{"formula": "V", "sg": "Im-3m, No. 229", "case": "biaxially strained by +1.5% in the (110) plane", "experiment": "unstrained V (Im-3m): volume = 13.88 Å³/atom (diffraction)", "xc": "r²SCAN", "V/N [Å³ per atom]": 13.3}
{"formula": "RuWMo2", "sg": "Fm-3m", "xc": "r²SCAN", "V/N [Å³ per atom]": 15.3}
{"formula": "tetragonal rutile O2Sn", "case": "biaxially strained by -3% in the (001) plane", "xc": "GGA-PBEsol", "min. optical phonon freq. at Γ (imag. as negative) [1/cm]": 64.88}
{"formula": "niobium carbide (NbC)", "sg": "P-6m2, No. 187", "case": "in the NbN lattice", "experiment": "unstrained NbC (Fm-3m): zone-centre TO phonon = 17 THz (zone-centre optical mode, TO and LO not distinguished)", "xc": "optB88-vdW", "remark": "without LO-TO splitting", "top zone-centre optical mode [1/cm]": 542}